Simulation summary

rock-salt lead telluride, ε_biax = -1.5% in the (110) plane | PBE0@PBE | theoretical minimum direct band gap 1.575 eV; vs expt.: unstrained PbTe (rocksalt, Fm-3m): smallest direct gap = 0.32 eV (300 K)
PtNi3Ge2Si2 [Pm], -1.5% biaxial strain in the (001) plane, other dimensions held | PBE | mean density of states in a window of roughly ±0.2 eV centred on E_F 0.333 states/eV per atom | strain energy per atom 7.123 meV per atom | ⟨σ_∥⟩ (tension positive) -5.625 GPa
As2 Cl2 Na3 V1 [Fmm2], at a pressure of 0.5 GPa | AM05 | directionally averaged hole effective mass (harmonic mean) 0.404 m_0
tin dioxide [C222₁] | MS2 | effective mass of electrons 0.46 m_0; vs expt.: SnO2 (P42/mnm): electron mass = 0.3 m_e (density-of-states)
Nb1 Rh3 [Pm3̄m] | PBEsol | stiffness matrix element C44 201.7 GPa | ν (Hill average) 0.256 | longitudinal acoustic velocity (polycrystalline average) 6.544 km/s | polycrystalline shear wave velocity 3.747 km/s | Debye temperature Θ_D from the average sound velocity 511.7 K
Ag2PbSnSe4 [I-4], +3.38% shear strain between [110] and [001] | PET-OMat-S (machine-learned potential) | strain energy per atom -0.507 meV per atom | stress in shear -0.039 GPa
Ta1 W5 [Cmmm] | LAK (remark: doubtful: it includes the strain energy of another functional's geometry) | E_f -0.02 eV/atom
AlGaB2N4 [P-42m] | LDA | effective mass of electrons 0.53 m_0
Al2 As1 O8 P1 [P222], (100)-plane biaxial strain: -2.4%, cell clamped out of plane | PBE+D3(BJ) | theoretical minimum direct band gap 3.730 eV
Na2 S4 Ti1 W1 [P3m1], at a pressure of 1 GPa | PBE | spin polarization ratio near the Fermi energy -8.12 %
Ge1 Si2 Sn1 [P3m1], under uniaxial strain of +0.5% in the [0001] direction | r2SCAN | mean atomic volume 24.3 Å^3/atom
Bi2 Mg1 S1 Zn3 [P4/mmm] | LDA | mean density of states in a window of roughly ±0.2 eV centred on E_F 0.340 states/eV per atom
ScInAl2N4 [Pm], +3.6% uniaxial strain along [010] | PBE | maximum first-shell bond length around nitrogen 2.204 Å | average strain perpendicular to the loading direction -1.076 %
Nb1 O5 V1 [Cm], (001)-plane biaxial strain: +3%, cell clamped out of plane | PBE (remark: doubtful) | effective mass of electrons 3.47 m_0
Ca1 Cl1 F1 [P6₃/mmc], ε_biax = +2% in the (112̄0) plane | r2SCAN (remark: without LO-TO splitting) | highest optical phonon frequency at Γ 346 1/cm
tetrataenite (NiFe), under uniaxial strain of -0.5% in the [100] direction | PBE | mean atomic volume 11.3 Å^3/atom; vs expt.: unstrained NiFe (P4/mmm): volume = 11.49 Å³/atom (diffraction)
O4 Si1 Sn1 [Pmn2₁] | PBEsol | unit-cell parameter a 2.961 Å | unit-cell parameter b 9.100 Å | unit-cell parameter c 4.427 Å | D_calc 5.868 g/cc | nearest-neighbor distance averaged over all atoms 1.860 Å
Zr4Nb2N3 [C2/m] | MACE-MPA-0 (machine-learned potential) | E_f -1.14 eV/atom
Cd2 S1 Se1 [P4̄m2], ε_biax = -0.75% in the (001) plane | Stillinger-Weber (force field) | softest optical mode frequency at q = 0 (negative if unstable) 118.6 1/cm
C11b tungsten disilicide, ε_biax = -1.2% in the (001) plane | PBE | mean density of states in a window of roughly ±0.2 eV centred on E_F 0.097 states/eV per atom | strain energy per atom 6.412 meV per atom | ⟨σ_∥⟩ (tension positive) -6.334 GPa
Al1 Ir1 Rh1 [P3m1] | PBEsol | E_f -0.46 eV/atom
alpha-quartz silica [P3₂21] | GW (G0W0@PBE) | theoretical band gap 8.83 eV; vs expt.: band gap = 9.0 eV (quartz, approximate)
O10 P2 Sb1 Ta1 [P4mm] | MACE-MPA-0 (machine-learned potential) | softest optical mode frequency at q = 0 (negative if unstable) -544.3 1/cm
Ag1 Gd2 Ge3 [Fmmm] | PBE+U | unit-cell parameter a 8.167 Å | unit-cell parameter b 8.658 Å | unit-cell parameter c 14.90 Å
C1 N1 Zr2 [P3̄m1] | r2SCAN (remark: without LO-TO splitting) | highest optical phonon frequency at Γ 682 1/cm
La2ScAlO6 [P4/mcc] | vdW-DF-cx (remark: doubtful: it includes the strain energy of another functional's geometry) | E_f -3.64 eV/atom
Ga2AlAs2Sb [Cm], +2.25% shear strain between [001] and [010] | PET-MAD-S 1.6 (machine-learned potential) | strain energy per atom 1.268 meV per atom | stress in shear 0.748 GPa
Co2 Hf1 Si2 [I4/mmm], ε_biax = +1.2% in the (001) plane | PET-OMat-S (machine-learned potential) | strain energy per atom 3.914 meV per atom | ⟨σ_∥⟩ (tension positive) 3.860 GPa
Al4 As1 P1 Te3 [P6̄m2] | PBE | mean atomic volume 26.7 Å^3/atom
WC-type tantalum nitride, ε_biax = +1.5% in the (0001) plane | PBE | mean atomic volume 11.2 Å^3/atom; vs expt.: unstrained TaN (P-6m2): volume = 10.78 Å³/atom (diffraction)
clinoenstatite (magnesium metasilicate), ε_biax = +1.6% in the (010) plane | PBE+D3(BJ) (remark: doubtful) | directionally averaged hole effective mass (harmonic mean) 6.452 m_0
AlB2-type hafnium diboride | PET-MAD-S 1.6 (machine-learned potential) | stiffness matrix element C44 222.9 GPa | ν (Hill average) 0.098 | longitudinal acoustic velocity (polycrystalline average) 6.420 km/s | polycrystalline shear wave velocity 4.286 km/s | Debye temperature Θ_D from the average sound velocity 652.3 K; vs expt.: Poisson's ratio = 0.12 (polycrystal), Debye temperature = 550 K